RbFeMo2O8 [P-3m1] / r2SCAN+U / lattice parameter along the a axis 5.708 Å / lattice constant c 7.472 Å [measured: a = 5.69, c = 7.48 Å]
CsCl-type GaRh / OFR2 / atomic volume 13.4 Å3/atom [measured: volume = 13.55 Å³/atom (diffraction)]
C15 Rh2Y / PBE+D3 / formation energy per atom -0.74 eV/atom [measured: formation enthalpy = -196.2 kJ/mol (powder, direct synthesis calorimetry at 1473 K)]
AlTa2C MAX phase / DFT (LDA) (remark: the same as without the splitting, since it is a metal in LDA) / highest Γ-point phonon frequency including LO-TO splitting 691 cm⁻¹